Calculated properties

Experiment gives unstrained Cu2CdGeSe4 (I-42m) a band gap of 1.29 eV (300 K). According to HSE06 hybrid DFT, tetragonal Cu2CdGeSe4 (I-4) (on the lattice of Cu2ZnGeSe4) has a calculated smallest direct gap of 1.165 eV.